- Ni<sub>5</sub>SeZn (P4/mmm): PBEsol (remark: without LO-TO splitting) top zone-centre optical mode 289 cm^-1
- SiTiZn<sub>2</sub> (P4/mmm), ε<sub>biax</sub> = +1% in the (001) plane: r2SCAN (remark: without LO-TO splitting) top zone-centre optical mode 323 cm^-1
- AlBaSr<sub>2</sub> (P4mm): HSE06 (remark: without LO-TO splitting) top zone-centre optical mode 166 cm^-1
- CdMgSSe (R3m), ε<sub>biax</sub> = -0.75% in the (0001) plane: r2SCAN (remark: without LO-TO splitting) top zone-centre optical mode 368 cm^-1
- GeLi<sub>2</sub>SiSr<sub>2</sub> (P4mm): r2SCAN (remark: without LO-TO splitting) top zone-centre optical mode 361 cm^-1
- MoS<sub>4</sub>Zr (Pm): r²SCAN+D3(BJ) (remark: without LO-TO splitting) top zone-centre optical mode 391 cm^-1
- AlInO<sub>6</sub>Y<sub>2</sub> (Cm), ε<sub>biax</sub> = -3% in the (100) plane: PET-MAD-S 1.6 (machine-learned potential) (remark: without LO-TO splitting) top zone-centre optical mode 791 cm^-1
- As<sub>2</sub>Ca<sub>2</sub>GePd<sub>4</sub>Si (Amm2): PBEsol (remark: without LO-TO splitting) top zone-centre optical mode 347 cm^-1
- SeTa<sub>2</sub> (P4/nmm), ε = +2.4% along [100], all other strain components zero: rVV10 (remark: without LO-TO splitting) top zone-centre optical mode 205 cm^-1
- Bi<sub>2</sub>KMg<sub>2</sub>Na (P4mm): PBEsol (remark: without LO-TO splitting) top zone-centre optical mode 253 cm^-1
- Ga<sub>3</sub>NbV<sub>2</sub> (C2/m): HSE06 (remark: without LO-TO splitting) top zone-centre optical mode 296 cm^-1
- MgZr3 (P-6m2): PBEsol (remark: without LO-TO splitting) top zone-centre optical mode 234 cm^-1
- VGa (Cmmm): LDA (remark: without LO-TO splitting) top zone-centre optical mode 294 cm^-1
- GaNaO<sub>2</sub> (R-3m), (0001) biaxial strain, ε<sub>∥</sub> = +3%, ε<sub>⊥</sub> = 0: HSE06 (remark: without LO-TO splitting) top zone-centre optical mode 552 cm^-1
- Cs2Cd3Zr2S8 (P-1): MACE-MPA-0+D3(BJ) (machine-learned potential) (remark: without LO-TO splitting) top zone-centre optical mode 378 cm^-1
- Co<sub>2</sub>Fe (C2/c), +2.4% axial strain in the [010] direction: PBEsol (remark: without LO-TO splitting) top zone-centre optical mode 308 cm^-1
- KTlPb2Br6 (R3): SOGGA (remark: without LO-TO splitting) top zone-centre optical mode 148 cm^-1
- F<sub>6</sub>InNaRb<sub>2</sub> (I4/m): PBEsol (remark: without LO-TO splitting) top zone-centre optical mode 497 cm^-1
- CuInS<sub>2</sub> (Pmn2<sub>1</sub>): PBEsol (remark: without LO-TO splitting) top zone-centre optical mode 343 cm^-1; vs lab value: CuInS2 (I-42d): highest zone-centre phonon 328 cm⁻¹ (infrared spectroscopy)
- CuGePTe (R3m): r2SCAN (remark: without LO-TO splitting) top zone-centre optical mode 348 cm^-1
- LaNbS<sub>4</sub> (P2/c): PBEsol (remark: without LO-TO splitting) top zone-centre optical mode 416 cm^-1
- Bi1 F1 Na2 Sr1 (P4/mmm, #123): PBEsol (remark: without LO-TO splitting) top zone-centre optical mode 208 cm^-1
- Si<sub>5</sub>Sn<sub>3</sub> (R3m): PET-MAD-S 1.6 (machine-learned potential) (remark: without LO-TO splitting) top zone-centre optical mode 462 cm^-1
- CuCdGaS3 (Cm): r2SCAN (remark: without LO-TO splitting) top zone-centre optical mode 371 cm^-1
- Co<sub>3</sub>Cs<sub>2</sub>KSe<sub>6</sub> (C2/m), ε<sub>biax</sub> = -2.4% in the (100) plane: PBEsol (remark: without LO-TO splitting) top zone-centre optical mode 273 cm^-1
- α-Cs3Sb2Cl9 (P-3m1): PBEsol (remark: without LO-TO splitting) top zone-centre optical mode 296 cm^-1; vs lab value: Cs3Sb2Cl9 (orthorhombic beta phase, Pnma): highest zone-centre phonon 315 cm⁻¹ (single crystal, 300 K, Raman spectroscopy)
- D022 Pd<sub>3</sub>Ta (I4/mmm), ε<sub>biax</sub> = +1.5% in the (001) plane: r2SCAN (remark: without LO-TO splitting) top zone-centre optical mode 202 cm^-1
- As<sub>4</sub>Ge<sub>3</sub> (I-43d): PET-OMat-S (machine-learned potential) (remark: without LO-TO splitting) top zone-centre optical mode 259 cm^-1
- BeCdTe<sub>4</sub>Zn<sub>2</sub> (R3m): PBEsol (remark: without LO-TO splitting) top zone-centre optical mode 468 cm^-1
- MgSe<sub>2</sub>Te<sub>2</sub>Zn<sub>3</sub> (P3m1), (0001) biaxial strain, ε<sub>∥</sub> = -3.6%, ε<sub>⊥</sub> = 0: HSE06 (remark: without LO-TO splitting) top zone-centre optical mode 336 cm^-1
- Al5PAs2Sb2 (Imm2): r2SCAN (remark: without LO-TO splitting) top zone-centre optical mode 417 cm^-1
- AuCuSnZr (Pmmm): PBEsol (remark: without LO-TO splitting) top zone-centre optical mode 227 cm^-1